crystal	space group	system	functional	result	measured
Al2AsInP2	I-4m2	-	GFN1-xTB (tight binding)	volume per atom 22.9 Å³/atom	-
Nb3AsP2	C2	+1.6% biaxial strain in the (001) plane	LAK	computed bandgap energy 0.00 eV	-
B5InN3Sb3	C2	-	HSE06@PBE	computed smallest direct gap 1.028 eV	-
h-BN	-	uniaxially strained by -1.5% along [1-100]	optB88-vdW	strain energy 5.575 meV per atom; applied uniaxial stress (σ > 0 for tension) -12.91 GPa	-
FeCo2Pt	Cm	-	DFT-PBE	volume per atom 12.5 Å³/atom	-
AsTi	Fm-3m	-	DFT-PBEsol	volume per atom 16.8 Å³/atom	-
Ba2NbO6Sn	P4/mmm	+0.8% biaxial strain parallel to (110)	DFT-PBE	volume per atom 15.0 Å³/atom	-
BInN2	R3m	-	DFT-PBEsol	hole conductivity effective mass (directional harmonic mean) 0.333 m₀	-
Ca4SnBi	P4mm	-	WC	DOS near EF (about ±0.2 eV) 0.753 states/eV per atom	-
AuC4CoRb4	P-3m1	-	DFT-PBE	lattice constant a 5.536 Å; cell parameter along the c axis 10.21 Å; ρ_calc 3.959 g/cm3; mean NN distance 2.185 Å	-
PtS4V	P2/m	-	DFT-PBE	net magnetization 0.18 μB per atom	-
sillimanite (Al2O5Si)	-	+0.8% biaxial strain parallel to (100)	DFT (r2SCAN)	volume per atom 10.4 Å³/atom	unstrained Al2O5Si (Pnma): volume 10.38 Å³/atom (298 K, diffraction)
N3NbTa5	Cm	+1% biaxial strain parallel to (001)	DFT (r2SCAN)	distance from tantalum to the furthest atom in its first coordination sphere 2.175 Å; ε⊥ (normal to the (001) plane) -0.856 %	-
ordered Mg0.375Zn0.625O	Pm	-	DFT-PBE	lattice constant a 5.582 Å; unit cell dimension b 6.580 Å; cell parameter along the c axis 5.605 Å; ρ_calc 4.258 g/cm3; mean NN distance 1.969 Å; angle β between the conventional lattice vectors a and c 90.09 °	-
Al11In	Amm2	-	DFT-PBEsol	volume per atom 17.1 Å³/atom	-
BaHfN2	R3m	+2.4% biaxial strain parallel to (0001)	DFT-PBEsol	low-frequency dielectric constant 12.8	-